| formula | symmetry | case | measured | method | V/N [Å3/atom] |
|---|---|---|---|---|---|
| tetragonal AgFSrTe | No. 129 | - | - | DFT-r2SCAN | 23 |
| monoclinic F2O2Sr2 | No. 12 | - | - | r2SCAN+rVV10 | 15 |
| t-lanthanum vanadate | - | - | LaVO4 (P21/c): volume 13.91 Å³/atom (diffraction) | DFT-r2SCAN | 15 |
| Cs3CoCl5 | Pnma | - | Cs3CoCl5 (I4/mcm): volume 33.17 Å³/atom (10 K, diffraction) | r2SCAN+U+rVV10 | 34 |
| cubic CaO4Pd3 | No. 223 | - | volume 11.86 Å³/atom (diffraction) | DFT-r2SCAN | 12 |
| rhombohedral Ba3(AsO4)2 (barium orthoarsenate) | No. 166 | - | volume 15.63 Å³/atom (diffraction) | DFT-HSE06 | 16 |
| trigonal Na4O12Ti5 | - | - | Na4O12Ti5 (P3): volume 11.15 Å³/atom (295 K, diffraction) | DFT-r2SCAN | 11 |
| monoclinic FeGe2LaO7 | No. 14 | - | - | r2SCAN+U | 13 |
| orthorhombic InO5V2 | No. 63 | - | - | r2SCAN+U | 12 |
| triclinic B4Bi2Cu5O14 | No. 2 | - | - | r2SCAN+U | 12 |
| Pt3Pb2Se2 | R-3m | no spin | - | r2SCAN+rVV10 | 22 |
| cubic PtSSb | No. 198 | - | - | DFT-r2SCAN | 20 |